DFT results

β-Si3N4 in P6_3/m
functional: DFT-PBEsol
atomic volume: 10.5 Å3/atom
measured: volume 10.39 Å³/atom (200 K, diffraction)

CuAgAl2S4 in I-4
functional: DFT-PBE
speed of sound (longitudinal, polycrystalline): 5.448 km/s
isotropic aggregate VS: 2.736 km/s
elastic-constant Debye temperature TD: 335.7 K

W3MoSi8 in P2/m
functional: DFT-PBEsol
remark: doubtful: the average over energy may be far from the value at the Fermi level itself, and can even change the other way
N(E) within ~0.4 eV of EF: 0.122 states/eV per atom

FeCoB in Fmmm, (110)-oriented surface, 3.5 Å film
functional: DFT-PBEsol
magnetization M: 1.11 μ_B/atom